First-principles data

In experiments on unstrained ScLaO3 (Pnma), the volume is 13.31 Å³/atom (diffraction). monoclinic ScLaO₃ (C2/m, no. 12) (-1% (100) biaxial strain) was studied in DFT (PBEsol), where its volume equals 15.8 A^3/atom.

Experimentally, AlSb (F-43m) has a smallest direct gap of 2.2 eV (Gamma-point gap). Within hybrid DFT (HSE06), AlSb is found to have a calculated lowest direct band-gap energy E_dir of 2.350 eV.

trigonal Sn₂S₂SeTe (P3m1, no. 156) (P3m1 ordered phase, 20% dissimilar pairs) was studied in PET-OMAD-S (machine-learned potential) (remark: doubtful: it includes the strain energy of another functional's geometry), where its ΔHf equals -0.29 eV atom⁻¹.

cubic Fe₄Mn₃NaO₁₂ (Im3̄, no. 204) was studied in PBE+U, where its volume equals 10.4 A^3/atom.

Within DFT (PBE), tetragonal AlFeLa₂O₆ (P4/mmm, no. 123) (remark: doubtful) is found to have a net spin moment of 0.25 μB/atom.

Li2SiO3 (Cmc21) was studied in DFT (LDA), where its electron effective mass equals 0.57 m_e.

Within DFT (PBEsol), rhombohedral GaP (R3̄m, no. 166) ((0001) biaxial strain, ε∥ = +1.5%, ε⊥ = 0) is found to have a strain energy Es of 5.047 meV/atom and an average in-plane normal stress (+ tensile, − compressive) of 2.752 GPa.

trigonal ordered ZnS₀.₅Se₀.₅ (P3m1, no. 156) (-0.5% (0001) biaxial strain) was studied in DFT (PBE), where its volume equals 21.7 A^3/atom.

rhombohedral NbTaKNaO₆ (R3, no. 146) was studied in RPBE, where its calculated lowest direct band-gap energy E_dir equals 4.248 eV.

Measurements on unstrained TiO2 (anatase, I41/amd) find a band gap of 3.2 eV. Within GFN1-xTB (tight binding), anatase TiO₂ (I4₁/amd, no. 141) ((100) biaxial strain, ε∥ = +3%, ε⊥ = 0) is found to have a calculated Eg of 1.68 eV.

Within GFN1-xTB (tight binding), trigonal CSi₅ (P3̄m1, no. 164) is found to have a volume of 18.2 A^3/atom.

In experiments on unstrained HfO2 (P21/c), the volume is 11.53 Å³/atom (diffraction). Within DFT (PBE), HfO2 (P42/nmc) (-1% biaxial strain in the (001) plane) is found to have a volume of 11.2 A^3/atom.

Within rev-vdW-DF2, BP (P-6m2) (-2% biaxial strain in the (0001) plane) is found to have a minimum optical phonon frequency ω_min at the Γ point (imaginary modes negative) of 43.42 1/cm.

Within DFT (PBEsol), monoclinic AlGaO₃ (Cm, no. 8) (-2.4% (100) biaxial strain) is found to have a longest O bond length in the first coordination shell of 2.044 Å and a strain component in the direction normal to (100) of 2.839 %.

Within DFT (r2SCAN), monoclinic ordered Si₂.₅Ge₀.₅P₄ (Cc, no. 9) is found to have a ⟨d⟩ from the P site to its 3 NNs of 2.260 Å.

Within DFT (r2SCAN), orthorhombic ordered AlSb₀.₅As₀.₅ (Pmn2₁, no. 31) is found to have a ΔHf of -0.42 eV atom⁻¹.

Within DFT (PBE), rhombohedral ordered Hg₀.₂Zn₀.₈S (R3m, no. 160) (+1.2% shear deformation between [0001] and [112̄0]) (remark: doubtful) is found to have a directionally averaged hole effective mass (harmonic mean) of 0.460 m_e, a strain energy Es of 0.196 meV/atom and a shear stress τ of 0.243 GPa.

cubic TiCaO₃ (at 6 GPa) was studied in rigid-ion Morse (force field) (remark: without LO-TO splitting), where its highest phonon wavenumber at q = 0 (without LO–TO splitting) equals 792 1/cm.

Within PBE+D3(BJ), hexagonal InS (P6₃/mmc, no. 194) (starting from the NiAs-type structure) is found to have a mean density of states in a window of roughly ±0.2 eV centred on EF of 0.319 states/eV per atom, an avg. Fermi velocity vF of 7.339 10⁵ m/s and a total energy with respect to the P63/mmc structure of 115.7 meV/atom.

Within r²SCAN+rVV10, trigonal ZrHfSe₃Te (P3m1, no. 156) (-0.5% (0001) biaxial strain) is found to have a mean density of states in a window of roughly ±0.2 eV centred on EF of 0.147 states/eV per atom.

Within PET-OMat-S (machine-learned potential), NbOs2 (Fd-3m) is found to have a volume of 16.3 A^3/atom.

Within DFT (PBE), La2RuScO6 (P4/mmm) is found to have a mean density of states in a window of roughly ±0.2 eV centred on EF of 0.330 states/eV per atom and a spin polarisation near the Fermi level of -23.77 %.

Within DFT (PBEsol), SnSiO4 (P2) (at 3 GPa) is found to have a lattice parameter a of 5.634 Å, a b-axis lattice constant of 4.128 Å, a c-axis lattice parameter of 9.497 Å, a crystallographic density Dx of 4.803 g/cm³, an avg. NN distance rNN of 1.724 Å and a minimum distance from O to its nearest neighbors of 1.605 Å.

Within RPBE, low-temperature Li₃AsO₄ is found to have a calculated Eg of 3.88 eV.